DFT results

crystal  symmetry  case  functional  remark  result  observed
In3Al3P5Sb  Cm  neutral P vacancy (site 1 of 5), 36-atom cell  HSE  doubtful  calculated widest gap near the Fermi level 0.709 eV; net spin moment of the cell 0.500 μB; largest spin moment on one atom 0.065 μB  -
NaBiZr2O6  R3  S substituting for O (4-fold site), 1 in 18  HSE  -  calculated widest gap near the Fermi level 4.303 eV; calculated gap between filled and empty levels 4.303 eV  -
orthorhombic AlYO3  -  chromium substitutional on aluminum, on 1 of 8 sublattice sites  HSE  -  calculated widest gap near the Fermi level 5.605 eV; calculated gap between filled and empty levels 5.605 eV; net spin moment of the cell 3 μB; largest spin moment on one atom 2.543 μB  -
ordered Mg0.5Cd0.5S  P3m1  neutral sulfur vacancy (next to 3 Cd and 1 Mg), cell size N_atoms = 32  HSE  -  calculated widest gap near the Fermi level 2.012 eV; calculated gap between filled and empty levels 2.012 eV  -
MgZn3S2Te2  Pm  neutral Zn vacancy (site 2 of 3), 32-atom cell  HSE  -  calculated widest gap near the Fermi level 1.910 eV; calculated gap between filled and empty levels 0.000 eV  -
Sr3NBi  Pm-3m  S substituting for N, 1 in 7  HSE  -  calculated widest gap near the Fermi level 1.111 eV; calculated gap between filled and empty levels 0.000 eV  undoped Sr3NBi (Pm-3m): band gap 0.89 eV (powder, diffuse reflectance)
VBaKF6  P3m1  -  GAM  -  calculated widest gap near the Fermi level 3.848 eV; calculated gap between filled and empty levels 0.095 eV  -
Al3GaIn2As6  P31m  -  evGW@r2SCAN  -  calculated widest gap near the Fermi level 1.664 eV; calculated gap between filled and empty levels 1.664 eV  -